compound & symmetry & case & method & remark & result & experiment \\
\hline
V$_{4}$ZrCN$_{4}$ & R3m & P = 7.5 GPa & GGA-PBE & - & density of states within about 0.2 eV of the Fermi energy 0.670 states/eV per atom & - \\
IrRh2Al3 & C2/m & -2.4% biaxial strain in the (001) plane & GGA-PBEsol & - & d$_{max}$ from Rh to its first coordination shell 2.596 Å; (001) out-of-plane strain 1.781 % & - \\
Mo$_{2}$Ni & P-3m1 & - & MACE-MPA-0 (machine-learned potential) & without LO-TO splitting & highest optical phonon frequency at Γ 152 cm^-1 & - \\
CrVO4-type PVO$_{4}$ & Cmcm & uniaxial strain ∥ [100]: -3.6% & PET-OMat-S (machine-learned potential) & not the ground state & energy difference ΔE with respect to the unstrained lattice 10.07 meV per atom; axial stress under uniaxial loading (tensile positive) -7.868 GPa & - \\
MoTe2 & - & sheet, +3% biaxial strain in its plane & GGA-PBEsol & - & average nearest-neighbor distance 2.724 Å; separation of the outermost nuclei along the surface normal 4.029 Å; shortest center-to-vertex distance in the Te coordination polyhedron 2.680 Å; d$_{max}$ from Te to its first coordination shell 2.848 Å & - \\
rutile TiO2 & P42/mnm & -1.2% biaxial strain in the (001) plane & r²SCAN & - & calculated energy gap 2.4 eV & unstrained TiO2 (rutile, P42/mnm): band gap 3.03 eV \\
InGa$_{3}$As$_{3}$Sb & Cm & uniaxial strain ∥ [001]: +4.5% & r²SCAN & - & V/N 26 Å³ per atom & - \\
KSrZrNbO$_{6}$ & P4/nmm & ε$_{biax}$ = +2.25% in the (001) plane & r²SCAN & - & V/N 14 Å³ per atom & - \\
Al2O3 & R-3 & +2% uniaxial strain along [0001] & PBE+D3(BJ) & - & CBM effective mass 0.39 m_0 & - \\
MnCo$_{7}$ & P4/mmm & - & MEAM (force field) & - & compression modulus 192 GPa & - \\
Zn$_{6}$B$_{2}$C$_{3}$O$_{3}$ & Pmm2 & P = 12 GPa & PET-OMat-S (machine-learned potential) & doubtful: it relaxed to a cell whose proportions differ from the given one's by over 8% & V/N 10 Å³ per atom & - \\
hexagonal copper(II) selenide & - & ε$_{biax}$ = +3% in the (0001) plane & GGA-PBE & - & density of states within about 0.4 eV of the Fermi energy 0.399 states/eV per atom & - \\
CsRbFCl & P4mm & uniaxial strain ∥ [110]: +0.5% & SevenNet-l3i5 (machine-learned potential) & - & energy difference ΔE with respect to the unstrained lattice 0.073 meV per atom; axial stress under uniaxial loading (tensile positive) 0.130 GPa & - \\
GeSi$_{2}$ & P-3m1 & uniaxial strain ∥ [1-100]: +2.4% & GGA-PBE & - & CBM effective mass 0.29 m_0 & - \\
germanium diselenide (GeSe$_{2}$) & - & atomically thin sheet, +1.6% in-plane biaxial strain & GGA-PBEsol & - & VBM depth below vacuum 5.9 eV & - \\
Zn$_{2}$HfSnO$_{6}$ & R3 & - & WC & - & calculated lowest direct bandgap 2.558 eV & - \\